Computed values

Formula & Symmetry & System & Theory & Result & expt. \\
\hline
LaScNb6O12 & P-31m & gap: own, wavelength: 1550, thickness: 500 & r²SCAN & calculated height of the onset of absorption above the band gap 0.01 eV; calculated Kane energy of the transition across the least direct gap 1.65 eV; refractive index at 1550 nm 2.90; birefringence at 1550 nm 0.858 & - \\
RbNdTe2 & R-3m & - & r2SCAN+rVV10 & volume 38.9 Å³/atom & volume 38.70 Å³/atom (diffraction) \\
Sn5Se4S & R3m & - & r2SCAN+rVV10 & density 5.85 g/cm³; energy above competing phases 52 meV/atom; cohesive energy 3.53 eV/atom & - \\
Ti3TaFe2NiIrAs4 & Pmm2 & - & r²SCAN & volume 15.4 Å³/atom & - \\
Ni2GaAs & Pmn2_1 & - & PBEsol & bulk modulus 150 GPa & - \\
InGaSe3S2 & P1 & - & r2SCAN+rVV10 & density 4.59 g/cm³; cohesive energy 3.31 eV/atom & - \\
PtGa2V2Te7 & R3m & - & r2SCAN+D4 & shear modulus 19 GPa; Young's modulus 49 GPa & - \\
chalcopyrite zinc silicon diarsenide(110) slab & - & - & r2SCAN+rVV10 & surface energy 0.91 J/m2 & - \\
La3TeI7 & P3m1 & - & HSE06 & calculated least direct gap 3.07 eV & - \\
Y2GaP & Cmcm & - & r²SCAN & net moment 0.00 μB/atom & - \\
NaAlO2 (sodium aluminum dioxide) & I-42d & - & r2SCAN, of the electrons alone, at long wavelengths & birefringence 0.026; refractive index 1.588 & NaAlO2 (Pna21): refractive index 1.566 (at 589 nm) \\
TiCoB & Cmcm & - & PBEsol & energy of formation -0.63 eV/atom & - \\
Mg2CdZnS4 & I-42m & - & r²SCAN & volume 22.4 Å³/atom & - \\
RuInGa2 & P4_2/mnm & - & r2SCAN+rVV10 & volume 18.7 Å³/atom & - \\
Mg3ZnS4 & P3m1 & - & HSE06 & volume 22.0 Å³/atom & - \\
SrLa2C6 & P2_1 & - & r2SCAN's bands fitted to HSE06's (with spin-orbit coupling) & band gap of the bands used, in HSE06 with spin-orbit coupling 1.69 eV & - \\
Sc4Sb4SeS11 & P1 & - & r2SCANh & energy of formation -1.21 eV/atom & - \\
Co2AlGe2(0001) slab & P-3m1 & ISPIN = 1 & r²SCAN & surface energy 1.10 J/m2 & - \\
zeta′-Au5Sn(10-11) slab & - & - & r²SCAN & surface energy 0.71 J/m2 & - \\
CaSc3O3N & Pm-3m & - & r²SCAN & density 4.24 g/cm³; energy above competing phases 83 meV/atom; cohesive energy 6.35 eV/atom; states at Fermi level 0.27 per eV per atom & - \\
EuDy2Ta2WN6(001) slab & Cmcm & - & r²SCAN & work function 3.04 eV & - \\
CuMgTiO4 & Imma & - & r2SCAN+U & energy of formation -2.48 eV/atom & - \\
Al2AsP & I-42d & - & HSE06+D3 & calculated least direct gap 2.09 eV; calculated band gap with spin-orbit coupling 2.03 eV; density 3.17 g/cm³; energy above competing phases 3 meV/atom & - \\
HgTe6 & C2 & - & r2SCAN+rVV10 & energy of formation -0.04 eV/atom & - \\
Ti2Ta3Ge3 & P6_3/mcm & - & r2SCAN, from the optical spectrum & plasma energy of the free electrons 2.92 eV & - \\
MgTi6In & Fm-3m & - & PBEsol & shear modulus 60 GPa; Young's modulus 151 GPa & - \\
Y3Cu3O8(10-2) slab & P2_1 & - & r²SCAN & surface energy 0.86 J/m2 & - \\
CsBiSb & C2/m & temperature: 600, bands: hse06, carriers: holes, doping: 19 & perturbation theory (r2SCAN) & electronic permittivity, as AMSET was given it 9.2 & - \\
Hg3Te2I2 & Cmm2 & (112) surface & r2SCAN+rVV10 & surface energy 0.27 J/m2 & - \\
Zn3MoO4 & P42/mmc & temperature: 300 & Boltzmann equation in r2SCAN+U & mean width of the phonons, as a share of their frequency, at 300 K by the Boltzmann equation in r2SCAN+U 0.74 %; share of the lattice thermal conductivity that is tunnelling between modes at 300 K by the Boltzmann equation in r2SCAN+U 2.22 % & - \\
Sc3GeB & Pm-3m & - & r²SCAN & bulk modulus 89 GPa & - \\
YB2C2 & P4/mbm & spin-orbit: if heavy & r²SCAN & phonon-limited resistivity at 300 K along the best direction in r2SCAN, with any correction for spin-orbit coupling 16.71 μΩ cm; ratio of the highest to the lowest resistivity by direction in r2SCAN, with any correction for spin-orbit coupling 1.03; phonon-limited resistivity at 77 K by Ziman's formula 1.11 μΩ cm; rise of the phonon-limited resistivity with temperature at 300 K in r2SCAN, with any correction for spin-orbit coupling 0.481 % per K; Drude lifetime of the electrons at 300 K in r2SCAN, with any correction for spin-orbit coupling 10.6 fs; plasma energy in r2SCAN, with any correction for spin-orbit coupling 5.22 eV & - \\